DFT results

[MACE-MPA-0 (machine-learned potential)] LiSr2AgP2 in P-6m2: lowest optical phonon at the zone centre (negative if imaginary) = 82.48 cm⁻¹
[PBEsol] Zn3InAlSe3S3 in P1: mean electronic relative permittivity = 6.544, long-wavelength refractive index (mean over directions) = 2.558
[r2SCAN] lutetium tantalate in I41/a (remark: without LO-TO splitting): highest zone-center phonon frequency = 816 cm-1
[PBEsol] Ge4Sn in R3m: volume = 25.2 Å³/atom
[EAM (force field)] TaNi5 in Cmmm (remark: without LO-TO splitting): highest zone-center phonon frequency = 302 cm-1
[PBEsol] InYO2 in P63/mmc: lowest optical phonon at the zone centre (negative if imaginary) = 41.08 cm⁻¹
[PBEsol] Cs4GaBr5 in I4: shear modulus (Hill average) = 5.39 GPa, Young's modulus (Hill average) = 14.05 GPa, elastic constant C11 = 25.48 GPa, elastic constant C12 = 6.33 GPa, elastic constant C13 = 4.07 GPa
[r2SCAN] Ir4NiSi2 in R-3m, +4.5% biaxial strain in the (0001) plane: lattice constant a = 4.237 Å, lattice constant c = 19.35 Å, density = 14.64 g/cm³, mean distance to the nearest neighbour = 2.398 Å, shortest distance from Ni to its first shell of neighbours = 2.422 Å, longest distance from Ni to its first shell of neighbours = 2.570 Å
[r2SCAN] ScPd2Mg2 in P-3m1: formation energy = -0.63 eV/atom
[PET-OMat-S (machine-learned potential)] pyrochlore lutetium titanate, (001) biaxial strain, ε = +1%: energy relative to the unstrained cell = 2.765 meV/atom, mean in-plane stress, positive in tension = 3.808 GPa
[HSE06] Hf2VMo2 in R-3m, +3.6% axial strain along [11-20] at fixed cross-section: lowest optical phonon at the zone centre (negative if imaginary) = 111.7 cm⁻¹
[HSE06] SrRuIrAs2 in I-4m2 (remark: without LO-TO splitting): highest zone-center phonon frequency = 265 cm-1
[r²SCAN+D3(BJ)] Sc4Se3SCl4 in Fmm2: formation energy = -2.25 eV/atom
[MACE-MPA-0 (machine-learned potential)] InAl3P3As in P3m1: lowest optical phonon at the zone centre (negative if imaginary) = 56.80 cm⁻¹
[BEEF-vdW] BaMg2AgGe in I4mm: calculated band gap = 0.00 eV
[LDA] KBiO2 in C2/c, (010) biaxial strain, ε = +1% (remark: doubtful: it relaxed to a cell whose proportions differ from the given one's by over 8%): energy relative to the unstrained cell = 1.359 meV/atom, mean in-plane stress, positive in tension = 1.259 GPa
[HSEsol] AgRu2 in P63/mmc: volume = 14.4 Å³/atom
[PBEsol] MgCdGe2BiAs3 in P1: mean distance from Bi to its 4 nearest neighbours = 2.784 Å
[HSE06] MgTiCu2 in P4/mmm: density of states within about 0.2 eV of the Fermi level = 0.418 states/eV per atom, spin polarisation near the Fermi level = 14.48 %, largest spin moment on one atom = 0.650 μB
[r²SCAN+SOC] Sc3AuGa2AlGe2 in Amm2: formation energy = -0.70 eV/atom
[PET-OMat-S (machine-learned potential)] iridium monosilicide in P4/nmm: lowest optical phonon at the zone centre (negative if imaginary) = 87.02 cm⁻¹
[WC] V6CN2 in P-31m, cell parameters taken from Ta6CN2: density of states within about 0.2 eV of the Fermi level = 0.794 states/eV per atom
[r2SCAN] ceria (CeO2) in Fm-3m, -1.5% biaxial strain in the (110) plane: static dielectric constant = 27.0; vs lab value: unstrained CeO2 (Fm-3m): static permittivity 23 (microwave dielectric resonator)
[PBEsol] Mg2Cd4SeTe5 in P3m1: elastic constant C33 = 65.43 GPa, elastic constant C44 = 11.68 GPa, Poisson's ratio (Hill average) = 0.352, longitudinal speed of sound in a polycrystal = 3.393 km/s, transverse speed of sound in a polycrystal = 1.619 km/s, elastic Debye temperature = 169.3 K